When hexagonal Ni2MnSe3 (space group P-6m2, no. 187) is calculated with r2SCAN+rVV10, the mean atomic volume is 17.0 A^3/atom.

When CrO(OH) (Pmn21) is measured, the volume is 7.82 Å³/atom (diffraction). We ran PBE on β-CrO(OH) (space group Pmn21, no. 31) and found that its mean atomic volume is 7.9 A^3/atom.

When tetragonal YPt2Si2 (space group P4/nmm, no. 129) is calculated with PBE, the mean atomic volume is 17.4 A^3/atom.

When monoclinic FeBrF (space group Cm, no. 8) is calculated with r2SCAN+rVV10, the mean atomic volume is 19.0 A^3/atom.

When rhombohedral RhSi3P3 (space group R3m, no. 160) is calculated with r2SCAN, the mean atomic volume is 17.0 A^3/atom.

We ran r2SCAN+rVV10 on triclinic Na(H2SO4)(HSO4) (space group P1, no. 1) and found that its mean atomic volume is 11.3 A^3/atom.

We ran PBE on monoclinic Be5(P2O7)F6 (space group C2, no. 5) and found that its mean atomic volume is 28.3 A^3/atom.

When tetragonal LiCoSeCl (space group P4/nmm, no. 129) is calculated with r2SCAN+rVV10, the mean atomic volume is 18.0 A^3/atom.

We ran PBE on Hf2Ir2Bi (space group P4/mbm) and found that its mean atomic volume is 19.9 A^3/atom.

When NaOH (P21/m) is measured, the volume is 10.98 Å³/atom (diffraction). When orthorhombic NaOH (space group Fddd, no. 70) is calculated with PBE, the mean atomic volume is 12.2 A^3/atom.

We ran r2SCAN+rVV10 on orthorhombic Ba2InS3Cl (space group Amm2, no. 38) and found that its mean atomic volume is 29.5 A^3/atom.

When tetragonal Ni3Cu (space group P4/nmm, no. 129) is calculated with r2SCAN, the mean atomic volume is 10.7 A^3/atom.

When triclinic GaGeBr5 (space group P-1, no. 2) is calculated with r2SCAN+D4, the mean atomic volume is 32.3 A^3/atom.

When orthorhombic CsAlTeSe (space group Immm, no. 71) is calculated with r2SCAN, the mean atomic volume is 38.5 A^3/atom.

When BPO4 (P3121) is measured, the volume is 9.48 Å³/atom (diffraction). We ran r2SCAN on cubic BPO4 (space group F-43m, no. 216) and found that its mean atomic volume is 13.3 A^3/atom.

In experiments on CaSnO3 (Pnma), the volume is 12.42 Å³/atom (diffraction). When CaSnO3 (space group Pnma) is calculated with r2SCAN, the mean atomic volume is 12.4 A^3/atom.